formula & space group & method & volume [Å³/atom] & measured \\
\hline
CdPd$_{2}$Y$_{2}$ & P4/mbm & BEEF-vdW & 22.8 & - \\
TbCo2In & Pmma & DFT (r2SCAN) & 18.1 & - \\
CaMgSi & P-62m & DFT (r2SCAN) & 22.7 & CaMgSi (Pnma): volume 22.68 Å³/atom (100 K, diffraction) \\
K$_{6}$PCl$_{3}$ & R3 & r2SCAN+rVV10 & 37.9 & - \\
InPt$_{2}$Sr$_{2}$ & C2/c & DFT (r2SCAN) & 25.2 & volume 24.86 Å³/atom (diffraction) \\
Sn$_{4}$CoCs & I4/mcm & DFT-PBE & 31.6 & - \\
Ag2BrCl & R-3m & r2SCAN+rVV10 & 22.2 & - \\
Li$_{4}$K$_{2}$O$_{3}$ & I4/mmm & r2SCAN+rVV10 & 11.2 & - \\